{"compound": "CeTeCl", "space_group": "No. 129", "method": "PBEsol+SOC", "remark": "doubtful: the run may have ended in a false, metastable or unconverged electronic or spin state", "maximum spin magnetic moment on a single atom [Bohr magnetons]": 0.886, "max. abs. orbital moment on a single atom [Bohr magnetons]": 1.084}
{"compound": "Co3Pd", "space_group": "No. 194", "system": "(0001) facet, thickness t = 8.2 Å", "method": "HISS", "remark": "doubtful: the result may owe much to the strain of another method's geometry", "maximum spin magnetic moment on a single atom [Bohr magnetons]": 2.291}
{"compound": "NiCu2Al2", "system": "thin (0001)-oriented layer, approximately 10 Å thick, indexed in the ordered unit cell, with Mg on the outermost Al sites", "method": "LDA", "remark": "doubtful", "maximum spin magnetic moment on a single atom [Bohr magnetons]": 0.000}
{"compound": "Ag2ZnSiTe4", "space_group": "I-42m", "system": "Sb substituting for Si, 1 in 5", "method": "HSE06", "maximum spin magnetic moment on a single atom [Bohr magnetons]": 0.132}
{"compound": "TiV2NbO8", "space_group": "No. 35", "method": "HSEsol", "maximum spin magnetic moment on a single atom [Bohr magnetons]": 1.480}
{"compound": "Rb3Mn2Br7", "space_group": "No. 139", "method": "PBEsol+U", "remark": "not the ground state", "maximum spin magnetic moment on a single atom [Bohr magnetons]": 4.639}
{"compound": "Cs2CrF6", "space_group": "No. 225", "system": "(110) facet, thickness t = 6.3 Å", "method": "r2SCAN+rVV10", "maximum spin magnetic moment on a single atom [Bohr magnetons]": 1.698}
{"compound": "PbMn2Cl6", "space_group": "No. 162", "system": "(11-20) facet, thickness t = 9.7 Å", "method": "SOGGA", "maximum spin magnetic moment on a single atom [Bohr magnetons]": 4.438}
{"compound": "perovskite YVO3", "space_group": "No. 62", "method": "HSE06", "maximum spin magnetic moment on a single atom [Bohr magnetons]": 1.629, "observed": "ordered moment = 1.72 μB (low-temperature perovskite phase (below 75 K), single crystal, for V, neutron diffraction magnetic refinement)"}
{"compound": "TiVO4", "space_group": "C2221", "system": "(110) surface, 13.8 Å film", "method": "r2SCAN+D3(BJ)", "maximum spin magnetic moment on a single atom [Bohr magnetons]": 1.265}
{"compound": "Mo8Cr4S8AsSe15", "space_group": "P3m1", "method": "rVV10", "remark": "doubtful", "maximum spin magnetic moment on a single atom [Bohr magnetons]": 1.566}
{"compound": "Sr2MnTeO6", "space_group": "No. 87", "method": "r2SCAN", "remark": "not the ground state", "maximum spin magnetic moment on a single atom [Bohr magnetons]": 4.309}
{"compound": "rhombohedral perovskite KNbO3", "system": "Ta_K, 1/7 substitution", "method": "MS-PBEl", "remark": "doubtful: differences from other cells or methods may come from unequal k-meshes, smearings or other settings", "maximum spin magnetic moment on a single atom [Bohr magnetons]": 0.605}
{"compound": "LiLa2FeO6", "space_group": "No. 148", "method": "WC", "remark": "not the ground state", "maximum spin magnetic moment on a single atom [Bohr magnetons]": 2.296}
{"compound": "Li3UO4", "space_group": "I4/mmm", "system": "(100) surface, 8.9 Å film", "method": "PBEsol", "maximum spin magnetic moment on a single atom [Bohr magnetons]": 0.894}
{"compound": "Zr2TiVS8", "space_group": "No. 164", "system": "Cl_S (site 1 of 4), 1/24 substitution", "method": "r2SCAN+D3(BJ)", "remark": "doubtful: the cells may differ in a second way, such as a distortion that only some of them made, so their differences needn't come from the stated change", "maximum spin magnetic moment on a single atom [Bohr magnetons]": 1.290}